First-principles data

Sn3SSe5 in P3m1, no. 156; PBE+D3(BJ); calculated widest gap near the Fermi level: 0.548 eV; calculated gap between filled and empty levels: 0.548 eV; vs measured: Sn3SSe5 (alloy, P-3m1): optical gap = 1.41 eV (300 K, piezoreflectance)
Cu2InAlO4 in P-3m1, no. 164, neutral indium vacancy (V_In), 32-atom host supercell; PBE; largest spin moment on one atom: 0.272 μB
Fe (elemental iron) in Fm-3m, no. 225; MACE-MPA-0 (machine-learned potential); volume: 10.3 Å³/atom; vs measured: Fe (Im-3m): volume = 11.78 Å³/atom (diffraction)
HfSiO4 (hafnium(IV) silicate) in F-43m, no. 216, (110) face, film thickness 11.7 Å; PBEsol; mean distance to the nearest neighbour: 1.671 Å; distance between the film's outermost nuclei: 10.99 Å; shortest distance between two atoms: 1.545 Å
SiSe2 (silicon(IV) selenide) in I-42d, no. 122, (110) face, film thickness 10.0 Å; r²SCAN; ionization energy: 6.46 eV
Mg2C2O3Se3 in C2, no. 5, substitutional fluorine on the oxygen site (F_O) (3-fold site), site fraction 1/9; HSE06@PBE (remark: doubtful); calculated widest gap near the Fermi level: 1.964 eV
HfTa2O6 in I4/mmm, no. 139, (100) face, film thickness 3.5 Å; revPBE; density of states within about 0.2 eV of the Fermi level: 0.188 states/eV per atom
ScInN2, (100) surface slab, t_film ≈ 10 Å, surface ∥ parent {110}_cubic, outermost Sc → Al; PBEsol; density of states within about 0.2 eV of the Fermi level: 0.215 states/eV per atom